Calculated properties

GGA-PBEsol gives double perovskite Sr2MgWO6 (I4/m, No. 87) (+1.6% uniaxial deformation along [001], cell otherwise fixed) a total energy per atom referenced to zero strain of 2.146 meV/atom and a σ_uniaxial (tensile > 0) of 3.770 GPa.
GGA-PBE gives W2Ta (Fmmm) a volume per atom of 17 Å³/atom.
r2SCAN meta-GGA predicts that K4Co3O5 (P-1) has a largest atomic spin magnetic moment of 2.520 μB.
GGA-PBE gives Ta2WCN2 (Pm, No. 6) (biaxial ε∥ = +2.4%, (010) plane) a volume per atom of 12 Å³/atom.
GGA-PBE gives wurtzite AlN (-0.8% [0001] uniaxial strain) a mean ε_trans of 0.164 %.
HSE06@PBE gives Na4B2O5 (C2/c, No. 15) (biaxial ε∥ = +1%, (100) plane) a computed minimum direct band gap of 5.325 eV.
GGA-PBEsol gives Mg2Pb3S4Se (Imm2) (+3% biaxial strain in the (001) plane) a largest Pb–ligand distance in the first coordination shell of 3.144 Å and a lattice strain perpendicular to the (001) planes of -1.947 %.
DFT-LDA predicts that Zr3NbC4 (R-3m, No. 166) has a density of states within about 0.2 eV of the Fermi energy of 0.275 states/eV per atom.
SevenNet-l3i5 (machine-learned potential) gives ordered Ga0.75Al0.25Sb (R3m, No. 160) a volume per atom of 30 Å³/atom.
GGA-PBEsol gives FeCoB (Fmmm, No. 69) (+3% shear deformation between [010] and [100]) a net magnetic moment μ of 0.9 μB per atom.
GGA-PBE gives CdGa2O4 spinel (-1% [110] uniaxial strain) a ρ of 6.313 g/cm^3, an average distance from each atom to its closest neighbor of 2.051 Å, a shortest Ga–X distance (X in the first shell) of 2.031 Å, a largest Ga–ligand distance in the first coordination shell of 2.047 Å and a mean ε_trans of 0.327 %. When unstrained CdGa2O4 (spinel, Fd-3m) is measured, the density is 6.62 g/cm³ (X-ray density).
EAM (force field) gives C15 ZrFe2 (-1.5% [110] uniaxial strain) a volume per atom of 14 Å³/atom. In the lab, unstrained ZrFe2 (Fd-3m) shows a volume of 14.83 Å³/atom (diffraction).
DFT-LDA predicts that zinc-blende GaSb (F-43m, No. 216) (-2.4% uniaxial deformation along [001], cell otherwise fixed) has a computed minimum direct band gap of 0.185 eV. In experiments on unstrained GaSb (F-43m), the band gap is 0.67 eV.
GGA-PBEsol gives YNbO4 (Cmmm) a conduction-band effective mass of 0.83 m_e.
SevenNet-l3i5 (machine-learned potential) gives La2Au4ZnGe (R-3m, No. 166) a volume per atom of 23 Å³/atom.
HSE06@PBE gives a two-dimensional (2D) nanosheet of ZrPtS2Se2 (in-plane uniaxial ε = +0.75%, ⊥ shortest lattice translation) a computed minimum direct band gap of 1.583 eV.
PBE0 gives gamma-Si3N4 a computed band gap of 5.5 eV. Experiment gives it a band gap of 4.85 eV (powder, soft X-ray emission and absorption).
r2SCAN meta-GGA gives anatase TiO2 a volume per atom of 11 Å³/atom. Measurements on TiO2 (I41/amd) find a volume of 11.36 Å³/atom (diffraction).
PBE+U gives V7MnO12F4 (Amm2, No. 38) a volume per atom of 11 Å³/atom.
HSEsol predicts that a two-dimensional (2D) nanosheet of SnSe (under an in-plane biaxial strain of +2.25%) has a computed band gap of 1.5 eV.
PBE+D3(BJ) predicts that ordered W0.5Mo0.5Se2 (Pmmn, No. 59) (-0.5% [010] uniaxial strain) has a largest Mo–ligand distance in the first coordination shell of 2.532 Å and a mean ε_trans of 0.029 %.
DFT-LDA predicts that CuGaSe2 (P4/mmm, No. 123) (-3% [001] uniaxial strain) has a density of states within about 0.2 eV of the Fermi energy of 0.386 states/eV per atom and an average Fermi velocity of 7.544 10⁵ m/s.
PBE+D3(BJ) predicts that SnGeF8 (C2/m) (+2% uniaxial strain along [010], other dimensions held) has a total energy per atom referenced to zero strain of 3.750 meV/atom and a σ_uniaxial (tensile > 0) of 4.423 GPa.
GGA-PBEsol predicts that ordered Sn0.5Si0.5O2 (C2/m, No. 12) has a volume per atom of 10 Å³/atom.